1. Zr2Ti3VC6 [P4/mmm], Ta substituting for Zr, 1 in 8: r2SCAN+SOC density of states N(E) averaged over approximately E$_F$ ± 0.4 eV 0.269 states/eV per atom
2. SrPdAg$_4$ [P$\bar{6}$m2, #187], platinum substitutional on palladium (Pt$_{Pd}$), substituted fraction x = 1/6: WC density of states N(E) averaged over approximately E$_F$ ± 0.4 eV 0.288 states/eV per atom
3. TiRh3 [Pm-3m], Mg substituting for Rh, 1 in 24: DFT-r2SCAN density of states N(E) averaged over approximately E$_F$ ± 0.4 eV 0.834 states/eV per atom
4. rhombohedral elemental antimony [R$\bar{3}$m, #166], scandium on a lattice site (Sc$_{Sb}$), Sc doping level: 3.12%: DFT-r2SCAN density of states N(E) averaged over approximately E$_F$ ± 0.4 eV 0.185 states/eV per atom
5. MnFe$_5$CoNi$_5$ [P4mm, #99], copper substitutional on nickel (Cu$_{Ni}$) (site 2 of 5), Cu doping level: 20%: DFT-PBEsol density of states N(E) averaged over approximately E$_F$ ± 0.4 eV 1.001 states/eV per atom, near-E$_F$ spin polarization -11.21 %, total spin moment m$_s$ of the cell 15.25 μ_B, maximum atom-resolved spin moment 2.520 μ_B
6. Co$_2$FeSi [Pm$\bar{3}$m, #221]: MS-PBEl density of states N(E) averaged over approximately E$_F$ ± 0.4 eV 0.470 states/eV per atom, near-E$_F$ spin polarization -33.51 %, maximum atom-resolved spin moment 3.087 μ_B; vs experiment: Co2FeSi (L2_1 full Heusler, Fm-3m): ordered moment 2.6 μB (for Fe, 300 K, XMCD at L2)
7. Zr$_6$CoSe$_2$ [P31m, #157], neutral missing selenium atom (V$_{Se}$), 27-atom supercell: DFT-PBEsol density of states N(E) averaged over approximately E$_F$ ± 0.4 eV 0.902 states/eV per atom
8. PtAl4Si [P4/mmm], Bi substituting for Si, 1 in 4: BLYP density of states N(E) averaged over approximately E$_F$ ± 0.4 eV 0.309 states/eV per atom
9. Cd$_5$STe$_4$ [C2/m, #12]: rMS-RPBEl density of states N(E) averaged over approximately E$_F$ ± 0.4 eV 0.314 states/eV per atom
10. V2Al3 [P4/m], Cd substituting for Al (next to 6 Al and 6 V), 1 in 18: HSEsol density of states N(E) averaged over approximately E$_F$ ± 0.4 eV 0.419 states/eV per atom
11. φ-AgIn$_2$: r2SCAN+SOC (remark: doubtful) density of states N(E) averaged over approximately E$_F$ ± 0.4 eV 0.345 states/eV per atom
12. Sc3Si2 [P4/mbm], Ni substituting for Si, 1 in 12: DFT (LDA) density of states N(E) averaged over approximately E$_F$ ± 0.4 eV 0.925 states/eV per atom
13. Ta$_2$WMoS$_8$ [P3m1, #156], chlorine substitutional on sulfur (Cl$_{S}$) (site 6 of 8), substituted fraction x = 1/32: v2-sregTM (remark: doubtful: the cells may differ in a second way, such as a distortion that only some of them made, so their differences needn't come from the stated change) density of states N(E) averaged over approximately E$_F$ ± 0.4 eV 0.365 states/eV per atom
14. Hf$_3$Zr$_4$TiN$_8$ [P3m1, #156], carbon substitutional on nitrogen (C$_{N}$) (site 2 of 8), C doping level: 12.5%: LDA (VWN) density of states N(E) averaged over approximately E$_F$ ± 0.4 eV 0.266 states/eV per atom
15. Zr3O [P6322], Bi substituting for Zr, 1 in 18: AM05 density of states N(E) averaged over approximately E$_F$ ± 0.4 eV 0.710 states/eV per atom
16. EuAg$_4$In$_8$ [C2/m, #12], neutral missing indium atom (V$_{In}$) (site 3 of 4), 26-atom supercell: DFT-r2SCAN density of states N(E) averaged over approximately E$_F$ ± 0.4 eV 0.559 states/eV per atom, near-E$_F$ spin polarization 41.79 %, total spin moment m$_s$ of the cell 14.03 μ_B, maximum atom-resolved spin moment 6.538 μ_B
17. epsilon-titanium(II) oxide, platinum substitutional on titanium (Pt$_{Ti}$) (6-fold site), substituted fraction x = 1/18: MS1 density of states N(E) averaged over approximately E$_F$ ± 0.4 eV 0.235 states/eV per atom
18. Pd$_6$CuAs [C2/m, #12], gold substitutional on copper (Au$_{Cu}$), substituted fraction x = 1/4: r2SCAN+SOC density of states N(E) averaged over approximately E$_F$ ± 0.4 eV 0.725 states/eV per atom
19. Ta$_2$Mo$_2$Se$_5$Te$_3$ [P3m1, #156]: DFT-PBEsol density of states N(E) averaged over approximately E$_F$ ± 0.4 eV 0.429 states/eV per atom, maximum atom-resolved spin moment 0.000 μ_B
20. Ni$_3$Al$_2$ [Fdd2, #43]: DFT-r2SCAN density of states N(E) averaged over approximately E$_F$ ± 0.4 eV 0.606 states/eV per atom
21. mu-Ta$_7$Ni$_6$, tungsten substitutional on tantalum (W$_{Ta}$) (15-fold site), substituted fraction x = 1/28: BEEF-vdW density of states N(E) averaged over approximately E$_F$ ± 0.4 eV 0.952 states/eV per atom
22. Mg4La2PdAu [Amm2]: DFT-r2SCAN density of states N(E) averaged over approximately E$_F$ ± 0.4 eV 0.574 states/eV per atom
23. IrNi$_6$Ag [P4/mmm, #123]: DFT-HSE06 density of states N(E) averaged over approximately E$_F$ ± 0.4 eV 0.356 states/eV per atom, near-E$_F$ spin polarization -43.70 %, maximum atom-resolved spin moment 1.026 μ_B
24. copper aluminum selenide (CuAlSe$_2$) [R3m, #160], lead substitutional on aluminum (Pb$_{Al}$), substituted fraction x = 1/7: r2SCAN+SOC density of states N(E) averaged over approximately E$_F$ ± 0.4 eV 0.169 states/eV per atom